## RbPb2I5 (I4/mcm, tetragonal)
hybrid DFT (HSE06) results
calculated smallest direct gap: 2.708 eV

## ScIn2GaN4 (Cm), -1.5% biaxial strain in the (001) plane
GW (G0W0@PBE) results
calculated smallest direct gap: 1.716 eV

## Cu3TaTe3Se (R3m, rhombohedral), (10-10) plane strained biaxially by +2.4%, remaining dimensions unchanged
DFT-PBE results
calculated smallest direct gap: 1.645 eV

## NaTaN2 (R-3m), +1.5% biaxial strain in the (0001) plane
HSE06@PBE results
calculated smallest direct gap: 3.114 eV

## InAlN2 (Pmn21)
hybrid DFT (HSE06) results
calculated smallest direct gap: 2.155 eV
experiment: Al0.5In0.5N (alloy, wurtzite, P63mc): optical gap 2.56 eV (film, sputtered on sapphire, degenerate n-type 10^20-10^21 cm-3, Burstein-Moss shifted)

## GaAsP2Se6 (P21, monoclinic), ε_biax = -2% in the (100) plane
PBE0@PBE results
calculated smallest direct gap: 1.541 eV

## Hf2TiSiO8 (I-4m2)
GLLB-SC results
calculated smallest direct gap: 6.405 eV

## Cu4In3GaO8 (P-3m1, trigonal), ε_biax = -0.75% in the (0001) plane
DFT-PBEsol results
calculated smallest direct gap: 0.787 eV

## InGaSSe, sheet
MS2 results
calculated smallest direct gap: 1.696 eV

## AlInAsSb (Pmm2, orthorhombic), with the lattice vectors of AlInPSb
HSEsol results
calculated smallest direct gap: 0.979 eV

## ScAlN2 (P4/mmm, tetragonal)
hybrid DFT (HSE06) results
calculated smallest direct gap: 1.859 eV

## tetragonal zirconia, at a pressure of 8 GPa
hybrid DFT (HSE06) results
calculated smallest direct gap: 5.928 eV
experiment: ZrO2 (tetragonal, P42/nmc): smallest direct gap 5.87 eV (film, nanostructure, 5 nm layers in Al2O3 nanolaminate, Al2O3 absorption subtracted, optical transmission and reflection)

## In3Ga2AlN6 (Cm, monoclinic), uniaxially strained by +1% along [001]
HSE06@PBE results
calculated smallest direct gap: 1.492 eV

## GeBiSbTe4 (R3m, rhombohedral), ε_biax = +1% in the (0001) plane
hybrid DFT (HSE06) results
remark: doubtful: the step to a band edge, which was taken from another method's bands, may not hold here
calculated smallest direct gap: 0.268 eV
experiment: unstrained GeBiSbTe4 (trigonal, R-3m): band gap 0.2 eV

## rutile ZnF2 (P42/mnm), +0.8% biaxial strain in the (001) plane
DFT-PBE results
calculated smallest direct gap: 3.469 eV
experiment: unstrained ZnF2 (P42/mnm): band gap 7.0 eV

## Ge2N2O (Imm2, orthorhombic)
HSE06@PBE results
calculated smallest direct gap: 4.178 eV

## tungsten triselenide (P4/mbm, tetragonal), (001) plane strained biaxially by +1.5%, remaining dimensions unchanged
HSE06@PBE results
calculated smallest direct gap: 1.285 eV

## Sc4YN5 (I4/mmm, tetragonal)
BLYP results
remark: doubtful: the gap is so narrow that the bands may be crossed or inverted
calculated smallest direct gap: 0.214 eV

## GeSi5 (I-4m2, tetragonal), at a pressure of 4 GPa
GW (G0W0@PBE) results
calculated smallest direct gap: 1.050 eV

## RbNaHI (P4mm), +2% uniaxial strain along [001]
DFT (r2SCAN) results
calculated smallest direct gap: 4.104 eV

## ScBi2SbTe6 (R3m, rhombohedral)
rev-vdW-DF2 results
calculated smallest direct gap: 0.452 eV

## Li2SrNb2O7 (I4/mmm), +1% biaxial strain in the (001) plane
HSE06@PBE results
calculated smallest direct gap: 3.937 eV

## GaAl3N4 (P3m1, trigonal), uniaxially strained by -0.8% along [0001]
PBE0 results
calculated smallest direct gap: 5.687 eV
experiment: Al0.75Ga0.25N (alloy, wurtzite, P63mc): band gap 5.25 eV (film, 300 K, deep-UV photoluminescence)

## YBi2O4Cl (P4/mmm, tetragonal)
hybrid DFT (HSE06) results
calculated smallest direct gap: 2.698 eV